First-principles data

long-period superstructure ε-Cu₃Sn | BLYP | lattice parameter along the a axis 5.661 Å | b-axis length 52.509 Å | lattice constant c 4.302 Å [measured: a = 5.521, b = 47.781, c = 4.334 Å (293 K, diffraction, on the paper's own axes)]
hambergite (Be₂(BO₃)(OH)) | HSE06 | average volume per atom 8 Å³/atom [measured: volume 8.27 Å³/atom (diffraction)]